According to DFT-LDA, tetragonal BaPtAl₆ (P4/mmm, no. 123) has a density of states within about 0.4 eV of the Fermi energy of 0.312 states/eV per atom. According to HSEsol, triclinic Zr₂Ti₂Se₅Te₃ (P1, no. 1) has a density of states within about 0.4 eV of the Fermi energy of 0.208 states/eV per atom. According to DFT (r2SCAN), V_{Al}× (site 1 of 2) in trigonal AlGaN₂ (P3m1, no. 156) (32-atom cell) has a mean outward relaxation of the nearest neighbours around the defect of 0.218 Å and a largest atomic shift in the host crystal of 0.227 Å. At the DFT (r2SCAN) level, V_{La}× (6-fold site) in monoclinic La₄N₂O₃ (C2/m, no. 12) (45-atom cell) (remark: doubtful) shows a maximum site-projected spin moment of 1.004 Bohr magnetons. According to DFT (r2SCAN), monoclinic Pt₂Se₃Te (P2/m, no. 10) has a density of states within about 0.4 eV of the Fermi energy of 0.279 states/eV per atom. According to rVV10, HfZr2S2Se4 (Cm) has a hole effective mass (harmonic mean over directions) of 0.367 m0. According to DFT (PBEsol), C_{O} (site 1 of 3) in high-pressure δ-V₂O₅ (5% C) has a total spin magnetic moment of the cell of 1.999 Bohr magnetons and a maximum site-projected spin moment of 0.731 Bohr magnetons. According to hybrid DFT (HSE06), the rhombohedral CuGePS(112̄0) surface (R3m, no. 160) (9.3 Å film) has a calculated direct gap Eg,dir of 1.195 eV. At the DFT (PBEsol) level, the (10-10) surface of K2NaBi (P63/mmc) (4.9 Å film) shows an IP of 1.92 eV. At the DFT (r2SCAN) level, B2 ScZn (Pm-3m) shows a V/N of 18.5 A^3/atom. Experiment gives it a volume of 18.80 Å³/atom (diffraction). According to HSE12s, Ga substituting for In in InAl3BAs5 (R3m) (1 in 4) has a calculated largest energy gap near the Fermi level of 0.485 eV and a calculated HOMO-LUMO energy gap ΔEHL of 0.485 eV. According to DFT (r2SCAN), Ge substituting for B (site 2 of 2) in CuB4O7 (Cmcm) (1 in 16) has an a of 11.00 Å, a unit-cell edge length b of 6.569 Å, a c of 5.171 Å, an average distance from the impurity site to the 4 nearest atoms of 1.713 Å and a volume change per atom of 4.557 %.